We ran DFT-LDA on a FeB-type MnB(001) slab [Pnma] (8.2 Å thin film) (remark: doubtful: it includes the strain energy of another functional's geometry) and found that its surface energy is 4.07 J/m2. We ran LAK on O substituting for As (next to 4 Al) in GaAlAsSb [P3m1] (25% O) and found that its computed energy separation between the highest filled and lowest empty states is 0.000 eV. When an ultrathin sheet of Ge3Si3P4As2 [Cm] (N = 2 layers) is calculated with PBE+D3(BJ), the ⟨d_NN⟩ is 2.325 angstrom, the geometric thickness (center to center of the outermost atoms) is 11.45 angstrom and the mean layer spacing is 6.483 angstrom. We ran WC on a ScGaAl2P4(110) slab [P4/mmm] (5.2 Å thin film) and found that its DOS within ~0.2 eV of E_F is 0.284 states/eV per atom. In experiments on W0.5Mo0.5Se2 (monolayer, P63/mmc), the optical gap is 1.57 eV (monolayer, 300 K, photoluminescence). When ordered W0.5Mo0.5Se2 [P-3m1] is calculated with rev-vdW-DF2, the computed maximum gap around the Fermi energy is 0.831 eV and the computed energy separation between the highest filled and lowest empty states is 0.831 eV. We ran GGA-PBE on a corundum-type Rh2O3(0001) slab (4.6 Å thin film) and found that its valence band maximum below the vacuum level is 4.83 eV. We ran r²SCAN on the (110) surface of HfZr2N3 [I4/mmm] (6.8 Å film) (remark: doubtful: it includes the strain energy of another functional's geometry) and found that its surface energy is 1.55 J/m2. When In3Al3SbP3As2 [Cm] is calculated with MACE-MPA-0+D3(BJ) (machine-learned potential), the mean atomic volume is 25.1 Å3/atom. When a sheet of SnPS3 [R-3] (2 layers) is calculated with rev-vdW-DF2, the cleavage energy E_cl is 0.26 J/m2. When marcasite-type RuAs2 [Pnnm] is calculated with GGA-PBE (remark: doubtful: it includes the strain energy of another functional's geometry), the formation enthalpy is -0.35 eV per atom. We ran GGA-PBEsol on a slab model of the (111) surface of Ag3Au (~9 Å thick, outermost Au replaced by Sb) (remark: doubtful) and found that its DOS within ~0.2 eV of E_F is 0.502 states/eV per atom. We ran r²SCAN on Se substituting for P (site 1 of 4) in In6P4AsSb [Cm] (12.5% Se) and found that its a-axis lattice constant is 22.37 angstrom, its lattice parameter b is 4.329 angstrom, its c lattice constant is 7.464 angstrom, its average distance from the impurity site to the 4 nearest atoms is 2.766 angstrom and its atomic volume change ΔΩ/Ω_0 is 2.469 %. We ran PBEsol+D3(BJ) on a neutral Ge-on-Si antisite (Ge_Si) (site 1 of 2) in ordered Ge0.5Si2.5N4 [I-4] (28-atom cell, chemical potentials of the pure elements) (remark: doubtful: it includes the strain energy of another functional's geometry) and found that its energy of formation is 2.49 eV. When a Ge3SSeTe(010) slab [Cm] (10.0 Å thin film) is calculated with GGA-PBEsol, the valence band maximum below the vacuum level is 5.02 eV. When the (100) surface of monoclinic InGaO3 [C2/m] (19.0 Å film) is calculated with SevenNet-0 (machine-learned potential), the surface energy is 0.37 J/m2. We ran HSE06@PBE on a slab model of the (0001) surface of Si3N4 (~7 Å thick, outermost N replaced by Sb) and found that its computed lowest direct band-gap energy E_dir is 2.402 eV. We ran r²SCAN on N substituting for C (N_C) in zinc blende SnC (with 12.5% nitrogen) and found that its a-axis lattice constant is 5.059 angstrom, its average distance from the impurity site to the 4 nearest atoms is 2.203 angstrom and its atomic volume change ΔΩ/Ω_0 is 0.448 %. We ran HSE on Ba2FeNbO6 [P4/mmm] (remark: not the ground state) and found that its maximum local spin moment is 4.214 μB. We ran r²SCAN+rVV10 on a neutral Se vacancy in Hf2S3Se [P3m1] (24-atom cell) (remark: doubtful) and found that its DOS within ~0.4 eV of E_F is 0.263 states/eV per atom. We ran GGA-PBEsol on InAl4BN6 [Cm] (remark: doubtful: the cell and its end members may not have kept one structure) and found that its mixing energy relative to InAl5N6 and InB5N6 in the Cm structure is 100.3 meV per atom. We ran GGA-PBE on an ultrathin sheet of ordered InTe0.75S0.25 and found that its mixing enthalpy ΔH_mix with respect to InTe and InS in the same 2D structure is 19.15 meV per atom. We ran r²SCAN+D3(BJ) on the (100) surface of Li2Mg [Cmcm] (7.3 Å film) and found that its workfunction is 3.33 eV. When RuC2 [Pmmn] is calculated with PET-MAD-S 1.6 (machine-learned potential), the mean atomic volume is 9.5 Å3/atom. We ran GGA-PBEsol on ordered Cs0.5K1.5S3 [Cm] and found that its ρ_calc is 2.656 g/cm³, its ⟨d_NN⟩ is 2.536 angstrom, its a-axis lattice constant is 10.01 angstrom, its lattice parameter b is 7.365 angstrom, its c lattice constant is 7.506 angstrom and its cell angle beta (conventional cell) is 91.31 degrees.